DFT results

We ran DFT-PBEsol on L12 Cu3Pt and found that its cell volume per atom is 12.4 Å³ per atom. When CO2 [Pnma] is calculated with PET-OMat-S+D3(BJ) (machine-learned potential), the cell volume per atom is 15.4 Å³ per atom. Experiment gives CO2 (Pa-3) a volume of 14.82 Å³/atom (150 K, diffraction).